compound & symmetry & system & functional & remark & result & lab value \\
\hline
vacancy-ordered double perovskite Cs2SnCl6 & - & biaxial ε_∥ = -2%, (001) plane & DFT (PBE) & - & min. optical phonon freq. at Γ (imag. as negative) 36.04 cm-1; ⟨ε_∞⟩ 2.750; polarization-averaged long-wavelength refractive index 1.658 & unstrained Cs2SnCl6 (Fm-3m): refractive index = 1.672 (powder, at 589 nm, grain immersion in white light) \\
hexagonal TiMoS4 & P-6m2, hexagonal & - & GFN1-xTB (tight binding) & doubtful: it relaxed to a cell whose proportions differ from the given one's by over 8% & min. optical phonon freq. at Γ (imag. as negative) 18.47 cm-1 & - \\
CuPt-ordered InGaSb2 & R3m & - & DFT (PBEsol) & - & min. optical phonon freq. at Γ (imag. as negative) 34.26 cm-1 & - \\
trigonal ordered HgSe0.5Te0.5 & P3m1, trigonal & - & SevenNet-0 (machine-learned potential) & - & min. optical phonon freq. at Γ (imag. as negative) 17.79 cm-1 & - \\
orthorhombic TiTa & Cmmm, orthorhombic & +2.4% [100] uniaxial strain, lateral dimensions fixed & CHGNet 0.3.0 (machine-learned potential) & - & min. optical phonon freq. at Γ (imag. as negative) 58.55 cm-1 & - \\
orthorhombic BN & Fmm2, orthorhombic & biaxial ε_∥ = -0.75%, (010) plane & DFT (LDA) & - & min. optical phonon freq. at Γ (imag. as negative) 750.0 cm-1 & - \\
zinc-blende Si0.5Ge0.5 & F-43m, cubic & biaxial ε_∥ = +1.5%, (001) plane & DFT (PBEsol) & - & min. optical phonon freq. at Γ (imag. as negative) 397.3 cm-1 & - \\
α-WO3 & P4/nmm, tetragonal & [001] axis strained uniaxially by +1.5% & PW91 & - & min. optical phonon freq. at Γ (imag. as negative) -130.4 cm-1 & - \\
monoclinic Zr2SiN4 & Cc, monoclinic & - & SevenNet-0 (machine-learned potential) & - & min. optical phonon freq. at Γ (imag. as negative) 93.24 cm-1 & - \\
wurtzite CuCl & - & - & PET-OMat-S+D3(BJ) (machine-learned potential) & - & min. optical phonon freq. at Γ (imag. as negative) 27.01 cm-1 & - \\
tetragonal ordered HgCl0.5I0.5 & I4mm, tetragonal & - & r2SCAN+D3(BJ) & - & min. optical phonon freq. at Γ (imag. as negative) 33.04 cm-1 & - \\
orthorhombic OsSb2 & Pnnm, orthorhombic & [100] axis strained uniaxially by -2% & DFT (r2SCAN) & - & min. optical phonon freq. at Γ (imag. as negative) 100.3 cm-1 & - \\
ScGaAlN3 & Imm2 & +2% biaxial strain in the (001) plane, other dimensions held & DFT (PBE) & - & min. optical phonon freq. at Γ (imag. as negative) -106.6 cm-1; ⟨ε_∞⟩ 8.312; polarization-averaged long-wavelength refractive index 2.883 & - \\
tetragonal LaPd2Ge2 & I4/mmm, tetragonal & - & DFT (r2SCAN) & - & min. optical phonon freq. at Γ (imag. as negative) 47.04 cm-1 & - \\
orthorhombic ordered Ge0.5Si0.5O2 & Cmmm, orthorhombic & biaxial ε_∥ = -1.5%, (001) plane & rigid-ion Morse (force field) & - & min. optical phonon freq. at Γ (imag. as negative) 168.8 cm-1 & - \\
hexagonal Ba3FeN3 & P63/m, hexagonal & - & MACE-MPA-0 (machine-learned potential) & - & min. optical phonon freq. at Γ (imag. as negative) 66.85 cm-1 & - \\
TiSTe & - & ultrathin sheet, isotropic in-plane strain of -1% & DFT (PBE) & - & min. optical phonon freq. at Γ (imag. as negative) 115.3 cm-1 & - \\
orthorhombic TiMo & Cmmm, orthorhombic & [001] axis strained uniaxially by +3% & DFT (r2SCAN) & - & min. optical phonon freq. at Γ (imag. as negative) 164.0 cm-1 & - \\
Hf2WNb2N5 & Immm & - & SevenNet-0 (machine-learned potential) & - & min. optical phonon freq. at Γ (imag. as negative) -201.2 cm-1 & - \\
monoclinic Mn4Ir3RhSi4 & Pm, monoclinic & - & PET-OMat-S (machine-learned potential) & - & min. optical phonon freq. at Γ (imag. as negative) 89.31 cm-1 & - \\
trigonal ordered Ge0.75Si0.25 & P3m1, trigonal & under +3.6% shear between [1-100] and [0001] & DFT (PBEsol) & - & min. optical phonon freq. at Γ (imag. as negative) 57.43 cm-1 & - \\
zircon-type ScAsO4 & I41/amd & - & DFT (PBEsol) & - & min. optical phonon freq. at Γ (imag. as negative) 82.70 cm-1; ⟨ε_∞⟩ 4.241; polarization-averaged long-wavelength refractive index 2.059; n_e − n_o 0.179 & - \\
rhombohedral SrHfO3 & R3m, rhombohedral & at 20 gigapascals & DFT (PBEsol) & doubtful & min. optical phonon freq. at Γ (imag. as negative) -30.04 cm-1 & - \\
Ta3Mg & Pm-3n & - & DFT (r2SCAN) & - & min. optical phonon freq. at Γ (imag. as negative) 33.58 cm-1 & - \\